[r2SCAN] C2 Ge3 Si4 Sn1 [Cm], (010) face, 3.6-Å-thick slab: electron affinity = 4.0 eV
[HSE06@PBE] Hf2ZrS3Se3 [Cm], sheet, 1 layer: calculated smallest direct gap = 1.722 eV
[PBE] La1 Mn2 Si2 [I4/mmm], neutral vacant Si site (VSi), 25-site supercell, all Δμ = 0 relative to the elemental phases: defect formation energy = 3.2 eV
[EAM (force field)] fcc aluminum, (001) face, 16.1-Å-thick slab: surface energy = 1.0 J/m² [lab value: Al (Fm-3m): mean surface energy = 0.98 J/m²]
[PBEsol] GeSiO4 [Cmmm], (100) surface, 9.2 Å film (remark: doubtful: it includes the strain energy of another functional's geometry): surface energy = 1.4 J/m²
[PBE] tantalum nitride [P6₃/mmc]: energy of formation = -0.9 eV per atom [lab value: TaN (hexagonal): formation enthalpy = -251 kJ/mol (298 K)]
[PBE+D3(BJ)] Nb1 S2 Se2 W1 [P3m1], neutral vacant Se site (VSe) (next to 3 Nb), simulation box of 24 atoms: density of states within about 0.4 eV of the Fermi level = 0.264 states/eV per atom
[optB88-vdW] Nb1 Pd1 S6 Ta1 [Cm], ultrathin sheet, layer number N = 1: density of states within about 0.2 eV of the Fermi level = 0.167 states/eV per atom
[PBEsol] Al1 As6 Ga2 In3 [P1]: volume = 25 Å³ per atom
[revTPSS] diamond cubic silicon [Fd3̄m], (110) face, 7.7 Å thick hydrogen-passivated film: electron affinity = 3.6 eV
[PBE] ordered Mg₀.₅Hg₀.₅Se [R3m], Se-site As (AsSe) (next to 1 Hg and 3 Mg), 25% As doping: lattice constant a = 4.295 Å, lattice constant c = 21.70 Å, mean distance from the doped site to its 4 nearest neighbours = 2.644 Å, change in volume per atom = 0.342 %
[r2SCAN] half-Heusler niobium iron antimonide, (110) face, 8.4-Å-thick slab (remark: doubtful): work function = 4.1 eV
[PBEsol] Co1 Mn1 [P6̄m2], (112̄0) face, 7.3-Å-thick slab (remark: doubtful): density of states within about 0.2 eV of the Fermi level = 2.028 states/eV per atom
[LDA+U] Li1 O6 Sb1 Sn1 Ti1 [R3]: mean electron mass = 1.01 electron masses
[rev-vdW-DF2] Bi1 Sb3 Sn2 Te8 [Pm], ultrathin sheet, number of layers: 2: electron affinity = 4.5 eV
[PBEsol] HfThSi2O8 [I-4m2], (100) surface, 10.3 Å film: electron affinity = 2.8 eV
[r2SCAN] Ir2 Pd1 [I4/mmm], ε_biaxial = -0.8%, strain plane (001) (remark: doubtful: the average over energy may be far from the value at the Fermi level itself, and can even change the other way): density of states within about 0.4 eV of the Fermi level = 1.123 states/eV per atom
[PBEsol] Ga1 N2 O1 P1 [Cm]: lattice constant a = 5.346 Å, lattice constant b = 8.798 Å, lattice constant c = 5.040 Å, density = 4.056 g/cm³, mean distance to the nearest neighbour = 1.656 Å, β of the conventional cell = 91.31 °
[PBEsol] Hf1 O6 Sr2 Zr1 [I4/m], Sr-site Y (YSr), 1 out of 6: substitution energy = 1.4 eV
[PET-MAD-S 1.6 (machine-learned potential)] Br1 Cl2 Cs1 Sr1 [P4mm]: shear modulus (Hill average) = 8.21 GPa, Young's modulus (Hill average) = 21.25 GPa, highest zone-centre vibration of the computed cell = 237.4 cm⁻¹, Poisson's ratio (Hill average) = 0.295, longitudinal speed of sound in a polycrystal = 2.980 km/s, transverse speed of sound in a polycrystal = 1.608 km/s
[PBEsol] Cs3La3Si2I4 [Cc] (remark: doubtful: it includes the strain energy of another functional's geometry): energy of formation = -0.9 eV per atom
[AM05] Br12 Cs3 Pb4 Tl1 [Pm]: hole mass (harmonic mean over directions) = 2.857 m_e
[PBE] Al1 V1 [P4/mmm], Al-site Ga (Ga_{Al}), 25% Ga doping: lattice constant a = 2.668 Å, lattice constant c = 4.016 Å, mean distance from the doped site to its 12 nearest neighbours = 2.726 Å, change in volume per atom = -0.441 %
[PET-OMat-S (machine-learned potential)] C4 Mo1 Si3 [P3m1] (remark: without LO-TO splitting): top optical phonon = 840 cm⁻¹
[PBE+D4] LiAuI4 [P21/c], neutral I vacancy (2-fold site), 24-atom cell, from the pure elements (remark: doubtful: it includes the strain energy of another functional's geometry): defect formation energy = 1.6 eV
[PBE] niobium arsenide [P6̄m2], Nb-site W (WNb), 1 out of 18: density of states within about 0.4 eV of the Fermi level = 0.275 states/eV per atom
[r2SCAN] MnAu4 [I4/m], (110) surface, 13.7 Å film: work function = 4.8 eV
[PBE+D3] 3R-gallium selenide, neutral H interstitial (Hᵢ), simulation box of 28 atoms: calculated widest gap near the Fermi level = 0.587 eV, calculated gap between filled and empty levels = 0.000 eV [lab value: undoped GaSe (R3m): band gap = 2.0 eV]
[PET-OMAD-S (machine-learned potential)] Hg3 I1 S1 [Pm3̄m]: energy of formation = 0.0 eV per atom
[MACE-MPA-0 (machine-learned potential)] ordered GeTe₀.₂₅S₀.₇₅ [Pm3̄m]: energy of formation = -0.1 eV per atom
[PBEsol] ordered Hf₀.₅Ti₀.₅N [P4/mmm], N-site P (PN) (next to 2 Hf and 4 Ti), 6.25% P doping: density of states within about 0.4 eV of the Fermi level = 0.392 states/eV per atom
[r2SCAN] Ca3 Se4 Sn1 [Pmmm], neutral Sn on the Se site (SnSe) (site 3 of 3), simulation box of 32 atoms (remark: doubtful: the moment doesn't fit the electron count, so bands are partly filled on this k-mesh): calculated widest gap near the Fermi level = 0.469 eV, calculated gap between filled and empty levels = 0.000 eV